VLiPO (Pmma)
functional: r2SCAN
V/N: 13.3 Å^3/atom

intermetallic RhSn<sub>2</sub> (Fddd)
functional: PET-MAD-S 1.6 (machine-learned potential)
V/N: 20.0 Å^3/atom
experiment: RhSn2 (I4/mcm): volume 19.37 Å³/atom (diffraction)

post-aragonite SrCO<sub>3</sub>
functional: PBEsol
V/N: 11.5 Å^3/atom
experiment: SrCO3 (Pnma): volume 12.95 Å³/atom (diffraction)

Pt<sub>2</sub>HfSe<sub>4</sub>Te<sub>2</sub> (Cm), under biaxial strain of +1% in the (001) plane
functional: rev-vdW-DF2
V/N: 24.3 Å^3/atom

C34H24O2 (C2/c)
functional: r²SCAN+D3(BJ)
V/N: 9.4 Å^3/atom

intermetallic VNi (P4/nmm)
functional: PET-OMat-S (machine-learned potential)
V/N: 12.0 Å^3/atom

Ni5AuCu4Bi2 (Cm)
functional: PBEsol
V/N: 13.5 Å^3/atom

ZnTe (P6422), -1.2% biaxial strain in the (11-20) plane
functional: PET-MAD-S 1.6 (machine-learned potential)
V/N: 25.6 Å^3/atom
experiment: unstrained ZnTe (F-43m): volume 28.08 Å³/atom (diffraction)

AlInSbAs (Pmm2)
functional: PBEsol
V/N: 28.5 Å^3/atom

intermetallic TaTiCo<sub>6</sub> (Pmm2), under biaxial strain of -1% in the (001) plane
functional: PET-OMat-S (machine-learned potential)
V/N: 11.8 Å^3/atom

intermetallic CaMgNiGa<sub>2</sub> (P4/mmm)
functional: PBEsol
V/N: 19.7 Å^3/atom

HfAg<sub>2</sub>SO<sub>6</sub> (Fm-3m)
functional: r2SCAN
V/N: 10.4 Å^3/atom